With DFT-r2SCAN, we obtain for N5Sc8 in No. 166 a bulk modulus of 123 GPa.
With r²SCANh, we obtain for Ca2CuP3Zn2 in No. 194 a volume of 18.8 Å³ per atom. Experiment gives it a volume of 19.04 Å³/atom (diffraction).
Calculations on ZrCuSiAs-type AsLaOZn in No. 129 with HSE06 with spin-orbit coupling where it matters, at 300 K yield a density-of-states mass of the holes in HSE06 of 0.60 mₑ.
Calculations on In15RhS16Te8 in No. 8 with HSEsol yield a net magnetic moment of 0.05 μB per atom.
Calculations on ZrSn2F8 in C2/m with r²SCAN+rVV10 yield a net magnetic moment of 0.00 μB per atom.
With DFT-r2SCAN, we obtain for Au3O6Pb in No. 148 a net magnetic moment of 0.00 μB per atom.
With the study of adsorption in HSE06 (starting from r²SCAN+rVV10's structures), we obtain for a chalcopyrite As2CdSn(110) slab (slab: large) an adsorption energy of H by HSE06 of 0.01 eV.
Calculations on the (001) surface of AlTaO3 in C2/m with the study of adsorption in HSE06+D4 (starting from r²SCAN's structures) yield an adsorption energy of H by HSE06+D4 of -0.88 eV.
With HSEsol, we obtain for AlO4Ta in No. 12 a calculated band gap of 5.78 eV.
Calculations on Mo3O10Rb2 in No. 15 with DFT-r2SCAN yield a density of 3.88 g/cm³, an energy above competing phases of -6 meV/atom and a cohesive energy of 5.33 eV/atom.
With DFT-r2SCAN, we obtain for Pt3Sn2 in Cmcm a density of 14.46 g/cm³, a cohesive energy of 5.21 eV/atom and a states at Fermi level of 0.35 per eV per atom.
Calculations on the (31-2) surface of Ta2V3C4 in C2/m with the study of adsorption in HSE06+D4 (starting from r²SCAN's structures) yield an adsorption energy of O by HSE06+D4 of -1.27 eV.